Computed values

Crystal, Space group, System, Theory, Remark, Result, experiment
orthorhombic Hf3Zr2MnGaSb2, #38, spin-unpolarized, r2SCAN, -, volume 20.9 Å^3/atom, -
Ga5Al3P8, R3m, -, PET-OMAD-S (machine-learned potential), -, elastic tensor component C44 38.76 GPa; Poisson's ratio (Voigt–Reuss–Hill average) 0.267; empirically estimated Vickers hardness 6.652 GPa; polycrystalline longitudinal sound velocity 6.320 km s⁻¹; shear sound speed (polycrystalline) 3.562 km s⁻¹; Debye temperature from elastic constants 432.8 K, -
orthorhombic AuS2Cl, #20, under uniaxial strain of -0.5% in the [100] direction, TASK, -, calculated direct band gap 1.648 eV, -
AuCu2Li, I-4m2, +0.8% biaxial strain in the (110) plane, vdW-DF3-opt1, -, volume 13.1 Å^3/atom, -
tetragonal Na2CuSbS4, #121, -, PET-MAD-S 1.6 (machine-learned potential), -, volume 24.4 Å^3/atom, -
tetragonal AuPbSeF, #129, -, PET-MAD-S 1.6 (machine-learned potential), -, volume 20.5 Å^3/atom, -
cubic Ti3Sn, #221, under biaxial strain of +1.6% in the (001) plane, vdW-DF2, -, volume 19.0 Å^3/atom, -
cubic Ca2MgSO6, #225, -, SevenNet-0 (machine-learned potential), without LO-TO splitting, highest Γ-point phonon frequency 969 cm⁻¹, -
cubic IrNi7, #225, -, optB88-vdW, -, magnetic moment per atom 0.49 μ_B/atom, -
monoclinic C8H28F10N4O2Ti2, #14, -, LC-ωPBE, not the ground state, calculated band gap 7.51 eV, -
rhombohedral Mn3Sn2Se2, #166, -, SevenNet-l3i5 (machine-learned potential), -, ΔE_f -0.28 eV/atom, -
monoclinic POF, #4, under uniaxial strain of +1.2% in the [001] direction, LDA, -, electron band mass 1.33 m_e, -
Pb3SnHf2O9, P4/mmm, at 1.5 GPa, r2SCAN, -, calculated band gap 3.01 eV, -
1T-PdSe2, #164, under uniaxial strain of +2% in the [1-100] direction, HSE06, -, volume 20.2 Å^3/atom, unstrained PdSe2 (Pbca): volume = 21.20 Å³/atom (diffraction)
orthorhombic Ta2Cu, #69, -, WC, -, D(E) averaged from about 0.2 eV below to about 0.2 eV above E_F 0.730 states/eV per atom; average v_F 4.790 10⁵ m/s, -
tetragonal TaNbWMo, #129, -, r2SCAN, -, density ρ 13.75 g/cm^3; average distance from each atom to its closest neighbor 2.788 Å, "TaNbWMo (bcc, Im-3m): density = 13.75 g/cm³ (as-cast, near-equiatomic)"
tetragonal NbAg5Zn4, #123, -, PBEsol, -, lowest Γ-point phonon frequency excluding acoustic modes (imaginary reported as negative) 41.69 cm⁻¹, -
Ga4AlInN6, Cmmm, -, PET-OMat-S (machine-learned potential), -, lowest Γ-point phonon frequency excluding acoustic modes (imaginary reported as negative) 79.73 cm⁻¹, -
orthorhombic NdS3, #63, pressure: 0.5 GPa, rev-vdW-DF2, -, a 3.744 Å; lattice parameter b 23.10 Å; lattice parameter c 3.744 Å; density ρ 4.933 g/cm^3; average distance from each atom to its closest neighbor 2.710 Å; smallest first-neighbour distance of neodymium 2.773 Å, -
orthorhombic Nb7C2N5, #71, "Immm ordering, 43% unlike pairs", MACE-MPA-0 (machine-learned potential), -, ΔE_f -0.81 eV/atom, -
trigonal Pb4Mg2Se5Te, #164, under biaxial strain of -1.2% in the (11-20) plane, PET-OMAD-S (machine-learned potential), -, energy relative to the unstrained structure 2.092 meV/atom; average of the two in-plane principal stresses (tension taken as positive) -1.071 GPa, -
33R-SiC, -, under biaxial strain of +1.2% in the (10-10) plane, PBEsol, -, volume 10.6 Å^3/atom, unstrained SiC (P3m1): volume = 10.33 Å³/atom (diffraction)
C46H54Si2, P-1, -, HSE06+D3(BJ), doubtful: the cell isn't fully relaxed, electron band mass 3.38 m_e, -
pyrochlore Lu2V2O7, -, pressure: 4 GPa, vdW-DF2, -, magnetic moment per atom 0.18 μ_B/atom, "Lu2V2O7 (Fd-3m): net moment = 0.176 μB/atom (at 5 K, by magnetisation measurements, on a polycrystal)"
NiO, Fm-3m, -, PBEsol, not the ground state; doubtful; without LO-TO splitting, highest Γ-point phonon frequency 338 cm⁻¹, "highest zone-centre phonon = 399 cm⁻¹ (at room temperature, by infrared reflectivity, on a single crystal)"
tetragonal CaPbSeS, #99, -, HISS, -, volume 26.4 Å^3/atom, -
trigonal BiS, #164, "[1-100], [0001] shear strain component = +3.6%", r2SCAN, doubtful, D(E) averaged from about 0.4 eV below to about 0.4 eV above E_F 0.136 states/eV per atom, -
AgAu2InSn2, P-4m2, -, WC, without LO-TO splitting, highest Γ-point phonon frequency 160 cm⁻¹, -
orthorhombic TaNb2VN4, #25, -, PET-MAD-S 1.6 (machine-learned potential), without LO-TO splitting, highest Γ-point phonon frequency 761 cm⁻¹, -
cubic Ba2TlSbO6, #225, under biaxial strain of -1.5% in the (001) plane, r²SCANh, -, calculated band gap 1.22 eV, -
InYAl2N4, P3m1, -3% biaxial strain in the (0001) plane, M06-2X, -, calculated band gap 5.17 eV, -
Sn4GePb3, P3m1, -, MACE-MPA-0 (machine-learned potential), -, ΔE_f 0.14 eV/atom, -